{"formula": "PdCu2Cl6", "sg": "C2/m, no. 12", "xc": "r2SCAN+rVV10", "volume [Å³ per atom]": 22.1}
{"formula": "Cu2MgSnS4", "sg": "Pm", "case": "no spin", "xc": "r²SCAN", "volume [Å³ per atom]": 18.6}
{"formula": "potassium tetrachlorocobaltate(II)", "sg": "P21/m, no. 11", "xc": "r2SCAN+U", "volume [Å³ per atom]": 28.9, "experiment": "K2CoCl4 (P21/c): volume 28.35 Å³/atom (diffraction)"}
{"formula": "BeSrSbH", "sg": "P3m1, no. 156", "xc": "r²SCAN", "volume [Å³ per atom]": 19.2}
{"formula": "TiOSe", "sg": "Pmmn, no. 59", "xc": "PBE", "volume [Å³ per atom]": 19.1}
{"formula": "GaCo4Ca2P3", "sg": "P4mm, no. 99", "xc": "r²SCAN", "volume [Å³ per atom]": 14.6}
{"formula": "Ta7Te4", "sg": "I-4m2, no. 119", "xc": "PBE", "volume [Å³ per atom]": 27.3}
{"formula": "BaGe2S5", "sg": "Cm, no. 8", "xc": "HSEsol", "volume [Å³ per atom]": 23.9, "experiment": "BaGe2S5 (Fd-3m): volume 25.84 Å³/atom (diffraction)"}